orthorhombic PtPdSi₂ in Pmn2₁, -3% biaxial strain in the (001) plane by PBE -> longest distance from Si to its first shell of neighbours 2.753 Å, strain normal to the (001) plane 3.358 %
tetragonal CoNi₂Si₆ in I4/mmm, -1% uniaxial strain along [100] by PBE -> density of states within about 0.2 eV of the Fermi level 0.170 states/eV per atom, energy relative to the unstrained cell 0.803 meV/atom, uniaxial stress, positive in tension -1.888 GPa
orthorhombic CaMg₃H₈ in Immm, at 3 GPa by MACE-MPA-0 (machine-learned potential) -> volume 10.6 Å³/atom
orthorhombic LiBiI₄ in Imma, -1% biaxial strain in the (001) plane by PBE -> volume 40.4 Å³/atom
orthorhombic Se₂MoO₉ in Cmmm by PET-OMAD-S (machine-learned potential) -> lowest optical phonon at the zone centre (negative if imaginary) -209.8 cm⁻¹
monoclinic Sr₂ZrCAs₄ in C2/m by PBE -> calculated band gap 0.00 eV
monoclinic Na₂SnCAsO₇ in P2₁/m by LDA (remark: doubtful: it includes the strain energy of another functional's geometry) -> formation energy -1.76 eV/atom
Heusler Ni₂MnSb in Fm-3m by PBEsol (remark: without LO-TO splitting) -> highest zone-center phonon 205 cm-1
Y2ScAlO6 in P4/mmm by r2SCAN (remark: doubtful: it includes the strain energy of another functional's geometry) -> formation energy -3.43 eV/atom
tetragonal La₂CoZrO₆ in P4/mmm by AM05 -> magnetic moment 0.04 μB/atom
Sr2HfTiO6 in C2/m by MACE-MPA-0 (machine-learned potential) -> volume 13.1 Å³/atom
trigonal RuCoNiSi₆ in P3m1, -1.5% biaxial strain in the (0001) plane by LDA (remark: doubtful) -> strain normal to the (0001) plane 2.052 %
orthorhombic CoCuSi₂ in Pmc2₁, +2% biaxial strain in the (001) plane by PBEsol -> lattice constant a 3.393 Å, lattice constant b 5.759 Å, lattice constant c 5.078 Å, density 5.980 g/cm³, mean distance to the nearest neighbour 2.285 Å, shortest distance from Si to its first shell of neighbours 2.249 Å
GaAlSb2 in Cm by r2SCAN -> electron effective mass 0.08 m_e
orthorhombic NbTi₃O₈ in Pmm2, +4.5% biaxial strain in the (100) plane, other dimensions held by LAK -> density of states within about 0.4 eV of the Fermi level 0.574 states/eV per atom
YSc3Al3N7 in R3m by PBEsol -> formation energy -1.63 eV/atom
orthorhombic PtNi₂Al₃ in Fmm2, +2.4% uniaxial strain along [100] by PBEsol -> volume 13.5 Å³/atom
hexagonal WNbS₂Te₂ in P-6m2 by LDA (remark: doubtful: it includes the strain energy of another functional's geometry) -> formation energy -0.63 eV/atom
Ga2AsBi in P-4m2 by RPBE -> volume 29.4 Å³/atom
rhombohedral Ge₃Si₃N₈ in R3 by PBE+D3(BJ) (remark: doubtful: it includes the strain energy of another functional's geometry) -> formation energy -0.57 eV/atom
fluorite-type cobalt disilicide, -1.5% biaxial strain in the (001) plane by GFN1-xTB (tight binding) -> volume 13.6 Å³/atom [experiment: unstrained CoSi2 (Fm-3m): volume 12.87 Å³/atom (diffraction)]
HfTiZr2O8 in P-42m, -2% uniaxial strain along [001] by optB88-vdW -> calculated smallest direct gap 3.351 eV
tetragonal PTO in P4mm by PBE -> density 7.162 g/cm³, mean distance to the nearest neighbour 1.993 Å, lattice constant a 3.842 Å, lattice constant c 4.761 Å, shortest distance from Pb to another atom 2.488 Å [experiment: density 7.9 g/cm³ (single crystal), a = 3.899, c = 4.15 Å (298 K, diffraction)]
orthorhombic Ag₃LiZn₂S₄ in Imm2, at 5 GPa by RPBE -> calculated band gap 0.29 eV